Calculated properties

[optB88-vdW] C10H9N3 [#2], at 0.5 GPa: electron effective mass m* = 7.32 m_0
[vdW-DF-C09] RbIrSbO6 [#149], +5.4% shear deformation between [11-20] and [0001]: magnetic moment = 0.15 μB per atom
[rVV10] bcc Y [Im-3m], at 2 GPa: volume = 31.2 A^3/atom; vs expt.: Y (P63/mmc) at ambient pressure: volume = 33.01 Å³/atom (diffraction)
[HSE06] Pb4MgSe2Te3 [#107]: volume = 31.1 A^3/atom
[r2SCAN] YbScRh2Te2 [P-4m2]: ΔEf = -1.15 eV/atom
[MACE-MPA-0 (machine-learned potential)] RuIr [P-3m1], -3% biaxial strain in the (0001) plane: total energy per atom referenced to zero strain = 73.28 meV atom⁻¹, avg. in-plane stress (+ = tension) = -29.42 GPa
[EAM (force field)] TiAu4 [#87], -1% (001) biaxial strain: total energy per atom referenced to zero strain = 0.784 meV atom⁻¹, avg. in-plane stress (+ = tension) = -0.746 GPa
[PET-OMat-S (machine-learned potential)] Ti2V2Si4As3P [#107]: volume = 14.9 A^3/atom
[PBEsol] Bi2SeO6 [#64]: ΔEf = -1.00 eV/atom
[PBEsol] BeHg4Se3S2 [#44]: volume = 24.8 A^3/atom
[GW (G₀W₀@r²SCAN)] Sr3CdO4 [#221]: calculated bandgap = 1.71 eV
[r2SCAN] Fe2Ir4Ni3 [#12] (remark: not the ground state): average DOS within approximately ±0.2 eV of the Fermi level = 1.041 states/eV per atom, DOS spin polarization near EF = -0.13 %, maximum spin magnetic moment on a single atom = 2.924 Bohr magnetons